{"formula": "orthorhombic CdPb5S6", "sg": "Cmm2", "case": "constrained to the CdSn5S6 lattice", "xc": "DFT-PBEsol", "remark": "doubtful: the gap is so narrow that the bands may be crossed or inverted", "calculated band-gap energy [eV]": 0.1}
{"formula": "monoclinic CrTiCN", "sg": "Cm", "xc": "DFT-PBEsol", "electronic DOS in a window of about ±0.4 eV centered on the Fermi energy [states/eV per atom]": 0.400, "largest single-site spin moment (m_max) [μB]": 1.722}
{"formula": "SrPbZrTiO6", "sg": "P4mm", "xc": "DFT-PBEsol", "cell volume per atom [Å³ per atom]": 13}
{"formula": "tetragonal ordered In0.4Ga0.6Sb", "sg": "I-4m2", "case": "+1.6% equibiaxial strain in (001)", "xc": "DFT-PBEsol", "lattice constant a [Å]": 4.506, "length of lattice vector c [Å]": 30.83, "density [g/cc]": 5.558, "⟨d_NN⟩ [Å]": 2.718, "shortest Sb–neighbor distance in the first coordination shell [Å]": 2.682, "distance from Sb to its farthest first-shell neighbor [Å]": 2.804}
{"formula": "monoclinic ordered Hf0.5Zr0.5VO4", "sg": "Pm", "xc": "DFT-PBEsol", "V-site bond length averaged over the 5 nearest neighbours [Å]": 1.874}
{"formula": "W2MoSi6", "sg": "Fmmm", "xc": "DFT (LDA)", "remark": "doubtful", "electronic DOS in a window of about ±0.2 eV centered on the Fermi energy [states/eV per atom]": 0.091}
{"formula": "dhcp Al", "sg": "P63/mmc", "xc": "PBEsol+D3(BJ)", "C13 [GPa]": 62.18, "C33 [GPa]": 134.8, "C44 [GPa]": 31.20, "ν (Hill average)": 0.323, "aggregate compressional wave velocity V_P [km/s]": 6.968, "v_t (polycrystal) [km/s]": 3.565, "lab value": "Al (Fm-3m): Poisson's ratio 0.34, longitudinal speed of sound 6300 m/s (293 K); Al (phase not stated): transverse speed of sound 3.13 km/s (isotropic average)"}
{"formula": "orthorhombic GeSi2O6", "sg": "C222", "xc": "DFT-r2SCAN", "remark": "doubtful: it includes the strain energy of another functional's geometry", "ΔE_f [eV/atom]": -2.6}
{"formula": "monoclinic Cr2VAs2I2", "sg": "C2/m", "case": "+2% equibiaxial strain in (001), other strain components zero", "xc": "DFT-PBEsol", "largest single-site spin moment (m_max) [μB]": 2.990, "energy relative to the unstrained structure [meV atom⁻¹]": 5.382, "average in-plane stress (tensile positive) [GPa]": 1.952}
{"formula": "rhombohedral ordered In0.6Sc0.4N", "sg": "R-3m", "xc": "vdW-DF-cx", "remark": "doubtful: it includes the strain energy of another functional's geometry", "ΔE_f [eV/atom]": -0.8}
{"formula": "cubic Sr3In", "sg": "Fm-3m", "xc": "PET-OMAD-S (machine-learned potential)", "ΔE_f [eV/atom]": -0.2}
{"formula": "trigonal CdMnTe2", "sg": "P3m1", "case": "external pressure of 1.5 GPa", "xc": "PET-OMat-S (machine-learned potential)", "cell volume per atom [Å³ per atom]": 33}
{"formula": "c-ZrO2", "case": "external pressure of 1.5 GPa", "xc": "RPBE", "conduction-band effective mass [m0]": 0.80}
{"formula": "hexagonal FeRhGe", "sg": "P-62m", "case": "shear strain of +2.25% between the [11-20] and [1-100] directions", "xc": "DFT-PBEsol", "⟨d_NN⟩ [Å]": 2.458, "shortest Ge–neighbor distance in the first coordination shell [Å]": 2.388, "distance from Ge to its farthest first-shell neighbor [Å]": 2.639}
{"formula": "A15 V3Si", "case": "-1% equibiaxial strain in (111)", "xc": "PET-OMat-S (machine-learned potential)", "energy relative to the unstrained structure [meV atom⁻¹]": 2.674, "average in-plane stress (tensile positive) [GPa]": -3.352}
{"formula": "cubic Rb2PbClF6", "sg": "Fm-3m", "xc": "DFT-PBEsol", "lowest zone-centre optic mode frequency (negative when imaginary) [1/cm]": -74.57}
{"formula": "orthorhombic PdAl", "sg": "Pnma", "xc": "DFT-r2SCAN", "electronic DOS in a window of about ±0.2 eV centered on the Fermi energy [states/eV per atom]": 0.250}
{"formula": "hexagonal MoSeTe", "sg": "P-6m2", "case": "-1.5% equibiaxial strain in (0001)", "xc": "DFT (LDA)", "calculated minimum vertical band gap [eV]": 0.759}
{"formula": "trigonal NbTa2O6", "sg": "P-3m1", "case": "-2.4% equibiaxial strain in (0001)", "xc": "DFT-PBE", "remark": "without LO-TO splitting", "highest Γ-point phonon frequency [1/cm]": 584}
{"formula": "Sb2Te3", "case": "sheet, +4% uniaxial strain in its plane, at right angles to a shortest lattice vector", "xc": "DFT (LDA)", "calculated minimum vertical band gap [eV]": 0.771}
{"formula": "triclinic Mn4CoVO8", "sg": "P-1", "xc": "PBE+U", "ΔE_f [eV/atom]": -2.0}
{"formula": "monoclinic CuPdOSe", "sg": "Cm", "xc": "DFT-PBEsol", "remark": "doubtful: it includes the strain energy of another functional's geometry", "ΔE_f [eV/atom]": -0.1}
{"formula": "orthorhombic AgCuS", "sg": "Cmcm", "case": "-3.6% equibiaxial strain in (010), other strain components zero", "xc": "DFT (LDA)", "remark": "doubtful: it relaxed to a cell whose proportions differ from the given one's by over 8%", "energy relative to the unstrained structure [meV atom⁻¹]": 21.68, "average in-plane stress (tensile positive) [GPa]": -6.198}
{"formula": "TiMoTe4", "case": "atomically thin sheet, constrained to the WMoTe4 lattice", "xc": "DFT-PBE", "electron work function [eV]": 4.9}
{"formula": "β-SiBr4", "case": "external pressure of 1 GPa", "xc": "PBE0@PBE", "calculated band-gap energy [eV]": 6.1}
{"formula": "cubic SrTiO3", "sg": "Pm-3m", "case": "-1.2% uniaxial deformation along [111]", "xc": "DFT (LDA)", "remark": "without LO-TO splitting", "highest Γ-point phonon frequency [1/cm]": 570, "lab value": "unstrained SrTiO3 (cubic perovskite, Pm-3m): highest zone-centre phonon 546 cm⁻¹ (earlier experimental reports)"}
{"formula": "orthorhombic ordered ZrGe0.5Si0.5Te4", "sg": "Pmmm", "xc": "r²SCAN+rVV10", "electronic DOS in a window of about ±0.4 eV centered on the Fermi energy [states/eV per atom]": 0.537}
{"formula": "NaInClBr", "sg": "Amm2", "xc": "rev-vdW-DF2", "cell volume per atom [Å³ per atom]": 29}
{"formula": "orthorhombic Mg2HgTe3", "sg": "Imm2", "xc": "DFT-PBE", "hole effective mass (harmonic mean over directions) [m0]": 0.276}
{"formula": "monoclinic ordered Ga0.75Al0.25P0.75As0.25", "sg": "Cm", "case": "-3% uniaxial deformation along [010]", "xc": "WC", "cell volume per atom [Å³ per atom]": 21}
{"formula": "orthorhombic TiSiO4", "sg": "Pnc2", "case": "-3% equibiaxial strain in (001)", "xc": "DFT-PBE", "hole effective mass (harmonic mean over directions) [m0]": 1.524, "energy relative to the unstrained structure [meV atom⁻¹]": 28.73, "average in-plane stress (tensile positive) [GPa]": -16.43}
{"formula": "hexagonal CdTe", "sg": "P6422", "case": "+1% uniaxial deformation along [0001]", "xc": "HSE06@PBE", "remark": "doubtful: the step to a band edge, which was taken from another method's bands, may not hold here", "calculated minimum vertical band gap [eV]": 0.998, "lab value": "unstrained CdTe (cubic, F-43m): band gap 1.45 eV"}